Task: estimate the EAM (force field) result for ZrTi2Ni9 in R-3m.
Answer: volume 12.4 Å^3/atom

Q: What does hybrid DFT (HSE06) give for H2MnPCO6 in C2/m?
A: The computed largest gap near E_F is 4.372 eV, the computed energy of the lowest unoccupied state relative to the highest occupied state is 4.372 eV and the max. atomic spin moment m_s is 4.471 μ_B.

Q: What does r²SCAN+D3(BJ)+SOC give for Zn3S2Te in P63mc?
A: The computed minimum direct band gap is 0.437 eV.

Task: estimate the hybrid DFT (HSE06) result for lithium on the palladium site (Li_Pd) in Pd3Au3Ga2 in P-62m (site fraction 1/9).
Answer: substitution energy E_sub 0.08 eV

Task: estimate the hybrid DFT (HSE06) result for VNi2Zn in P4/mmm (remark: doubtful: it includes the strain energy of another functional's geometry).
Answer: enthalpy of formation -0.17 eV atom⁻¹

Task: estimate the DFT (PBEsol) result for neutral zinc on the tantalum site (Zn_Ta) in TaMn4Zn in F-43m (calculated in a cell of 24 atoms).
Answer: average outward displacement of the defect's nearest neighbors -0.012 Å and largest host-atom relaxation distance 0.015 Å

Task: estimate the revTPSS result for a Pb5S2SeTe2(010) slab in Imm2 (6.2 Å thick film).
Answer: computed E_gap 1.39 eV

Q: What does DFT (PBEsol) give for a barium oxide(10-10) slab in P63/mmc (11.7 Å thick film)?
A: The VBM depth below vacuum is 2.82 eV.
Experimentally, BaO (Fm-3m) has an ionisation energy of 5 eV (photoemission threshold).

Task: estimate the DFT (PBEsol) result for Li4LaSb3O8 in I4mm (remark: doubtful: the cell and its end members may not have kept one structure).
Answer: alloy formation enthalpy from the P4/nmm parent compounds LiLaO2 and LiSbO2 14.06 meV atom⁻¹

Q: What does DFT (r2SCAN) give for neutral gold on the cesium site (Au_Cs) in CsK3Au2Sb2 in Pm (calculated in a cell of 32 atoms)?
A: The average outward displacement of the defect's nearest neighbors is -0.234 Å and the largest host-atom relaxation distance is 1.422 Å.

Task: estimate the DFT (r2SCAN) result for a La2Pd3Zn6(10-10) slab in P-62m (13.2 Å thick film).
Answer: surface energy 1.11 J m⁻²

Task: estimate the GW (G₀W₀@r²SCAN) result for Ge2SSe in P21/c.
Answer: computed minimum direct band gap 1.437 eV
In experiments on Ge2SSe (alloy, Pnma), the smallest direct gap is 1.38 eV (polarised absorption and photoreflectance).

Task: estimate the DFT (r2SCAN) result for a Pb3S2Se(100) slab in P21/m (14.6 Å thick film).
Answer: VBM depth below vacuum 4.83 eV

Q: What does DFT (r2SCAN) give for Ti2CoIr3 in R-3m?
A: The ρ is 13.71 g/cm3, the mean nearest-neighbour distance is 2.573 Å, the lattice constant a is 5.133 Å, the unit-cell parameter c is 11.65 Å, the mean Co–neighbor distance (6 nearest neighbors) is 2.442 Å and the mean Ir–neighbor distance (6 nearest neighbors) is 2.525 Å.

Task: estimate the hybrid DFT (HSE06) result for a film with its surfaces parallel to the (100) planes of Sc3PdO (approximately 9 Å thick, indexed in the ordered unit cell, with In on the outermost Sc sites).
Answer: computed E_gap 0.00 eV

Task: estimate the AM05 result for Pb4SeS3 in Cmmm.
Answer: enthalpy of formation -0.51 eV atom⁻¹

Task: estimate the PET-MAD-S 1.6 (machine-learned potential) result for the (11-20) surface of Hf2GaC in R-3m (9.8 Å film).
Answer: surface energy 2.49 J m⁻²

Q: What does DFT (r2SCAN) give for a film with its surfaces parallel to the (10-10) planes of BaCu2Al (approximately 7 Å thick, indexed in the ordered unit cell, with Au on the outermost Cu sites)?
A: The electron work function is 3.13 eV.

Q: What does optB86b-vdW give for the (010) surface of NiAgIn2 in Imm2 (10.8 Å film) (remark: doubtful: the cell's symmetry or starting geometry may have kept it from a lower structure)?
A: The electron work function is 4.41 eV.

Q: What does hybrid DFT (HSE06) give for the (010) surface of HgZn3Te4 in Cm (4.4 Å film)?
A: The computed E_gap is 2.75 eV.

Task: estimate the hybrid DFT (HSE06) result for a BaCuSe2(100) slab in P4/nmm (9.1 Å thick film) (remark: doubtful: it includes the strain energy of another functional's geometry).
Answer: surface energy 0.50 J m⁻²

Task: estimate the DFT (r2SCAN) result for a neutral Ti-on-Cu antisite in Hf2TiCu4Si4 in C2/m (33-atom cell).
Answer: average outward displacement of the defect's nearest neighbors 0.077 Å and largest host-atom relaxation distance 0.197 Å

Q: What does DFT (PBEsol) give for rubidium on the barium site (Rb_Ba) (9-fold site) in Ba3Sc4O9 in R-3m (x_Rb = 16.7%) (remark: doubtful: the moment doesn't fit the electron count, so bands are partly filled on this k-mesh)?
A: The total spin magnetic moment of the cell is 0.753 μ_B and the max. atomic spin moment m_s is 0.138 μ_B.

Q: What does DFT (LDA) give for a LaSc5Zn4(101) slab in P4/mmm (9.8 Å thick film)?
A: The average DOS within approximately ±0.2 eV of the Fermi level is 1.295 states/eV per atom.